Q: What does PET-OMAD-S (machine-learned potential) give for intermetallic Ca$_{5}$Mg in P$\bar{6}$m2, no. 187?
A: The E$_{form}$ is 0.03 eV/atom.

In experiments on LiMgPtSn (F-43m), the volume is 16.36 Å³/atom (diffraction).
Task: estimate the OFR2 result for intermetallic LiMgPtSn in F$\bar{4}$3m, no. 216.
Answer: V/N 16.4 Å^3/atom

Task: estimate the PET-OMat-S (machine-learned potential) result for Pd2Al3Sn in Pn-3m.
Answer: G$_{Hill}$ 9.59 GPa, Hill Young's modulus E$_{H}$ 27.89 GPa, highest Gamma-point phonon wavenumber of the calculated cell 241.9 1/cm, mixing energy relative to PdAl$_{2}$ and PdSn$_{2}$ in the Fm$\bar{3}$m structure 22.38 meV atom⁻¹, Poisson's ratio ν$_{H}$ in the Hill approximation 0.455 and polycrystalline P-wave velocity 4.394 km/s

Task: estimate the r2SCAN+D3(BJ)-ATM result for CaCuF6 in R-3 (+1.6% biaxial strain in the (0001) plane, other dimensions held).
Answer: net magnetic moment μ 0.12 μB per atom